Computed values

Measurements on Mg2BN2Cl (Pbca) find a volume of 14.26 Å³/atom (diffraction). With r2SCAN meta-GGA, we obtain for Mg₂BN₂Cl [C2/c, monoclinic] an average volume per atom of 14.9 Å^3/atom.
Calculations on Ho₂Cu₃AuSi₄ [P4̄m2, tetragonal] with r2SCAN meta-GGA yield an average volume per atom of 16.1 Å^3/atom.
With r2SCAN meta-GGA, we obtain for NiCoF6 [R-3] an average volume per atom of 10.8 Å^3/atom.
As measured, PtI4 (Pbca) has a volume of 34.80 Å³/atom (diffraction). Calculations on PtI4 [I41/a] with r²SCAN+rVV10 yield an average volume per atom of 35.8 Å^3/atom.
In experiments on CaTeO3 (P21), the volume is 17.48 Å³/atom (diffraction). Calculations on CaTeO3 [P21] with r2SCAN meta-GGA yield an average volume per atom of 17.2 Å^3/atom.
With r2SCAN meta-GGA, we obtain for Hf9Mo4Si [P63/mmc] an average volume per atom of 20.0 Å^3/atom.
With r2SCAN meta-GGA, we obtain for ZrFe2Co4P4 [Amm2] an average volume per atom of 11.4 Å^3/atom.
Calculations on DyFeGe₂ [P2₁/m, monoclinic] with r2SCAN meta-GGA yield an average volume per atom of 18.1 Å^3/atom.
Calculations on Tl2Ag2HfSe4 [P42/mcm] with r²SCAN+rVV10 yield an average volume per atom of 28.0 Å^3/atom.
With r2SCAN meta-GGA, we obtain for LiAl(AsO₄)F [P1̄, triclinic] an average volume per atom of 10.4 Å^3/atom.
With r2SCAN meta-GGA, we obtain for NaNiPd₂O₄ [P4₂/mmc, tetragonal] an average volume per atom of 10.7 Å^3/atom.
Calculations on NbS₂ (niobium disulfide) [R3m, rhombohedral] with GGA-PBE yield an average volume per atom of 22.1 Å^3/atom.